{"formula": "epsilon-TiH2", "sg": "I4/mmm", "measured": "volume = 7.25 Å³/atom (diffraction)", "xc": "r²SCAN", "volume [Å3/atom]": 7.1}
{"formula": "orthorhombic CdMg₂", "sg": "#63", "xc": "PET-OMAD-S (machine-learned potential)", "K_0 [GPa]": 43}
{"formula": "wurtzite zinc monoxide", "case": "external pressure of 2.5 GPa", "measured": "ZnO (P63mc) at ambient pressure: volume = 11.90 Å³/atom (298 K, diffraction)", "xc": "PBEsol", "volume [Å3/atom]": 11.7}
{"formula": "Ga2AlBN4", "sg": "P-42m", "case": "+1.5% biaxial strain in the (001) plane", "xc": "PBEsol", "isotropic aggregate V_S [km/s]": 5.253, "Debye temperature Θ_D from the average sound velocity [K]": 811.9}
{"formula": "trigonal GaYN₂", "sg": "#156", "xc": "PBEsol", "E_f [eV per atom]": -0.93}
{"formula": "AlB2-type MgB2", "sg": "P6/mmm", "case": "+0.8% uniaxial strain along [0001]", "measured": "MgB2 (P6/mmm): plasma energy = 6.3 eV (roughly, along c, from the spectral weight below 1.7 eV, at room temperature, by ellipsometry and reflectivity, on a single crystal); unstrained MgB2 (P6/mmm): plasma energy = 6.3 eV (in the basal plane, 295 K, ellipsometry and reflectivity)", "xc": "r²SCAN", "mean density of states in a window of roughly ±0.2 eV centred on E_F [states/eV per atom]": 0.219, "mean Fermi speed [10⁵ m/s]": 8.704, "free-carrier plasma energy averaged over all directions [eV]": 7.076, "Drude plasma frequency for light polarized in the basal plane [eV]": 7.304, "Drude ħω_p (c-axis component) [eV]": 6.597, "direction-averaged ρλ [10⁻¹⁶ Ω m²]": 9.330}
{"formula": "Pt", "sg": "Fm-3m", "case": "at 5 GPa", "measured": "Pt (Fm-3m) at ambient pressure: plasma energy = 5.15 eV (Drude fit by eye to infrared optical constants)", "xc": "WC", "mean density of states in a window of roughly ±0.2 eV centred on E_F [states/eV per atom]": 1.757, "mean Fermi speed [10⁵ m/s]": 4.381, "free-carrier plasma energy averaged over all directions [eV]": 8.916, "direction-averaged ρλ [10⁻¹⁶ Ω m²]": 3.448}
{"formula": "bcc elemental lithium", "case": "I4̄3d symmetry prior to optimization", "xc": "PET-OMat-S (machine-learned potential)", "energy relative to the body-centred cubic (bcc) structure [meV atom⁻¹]": 0.00}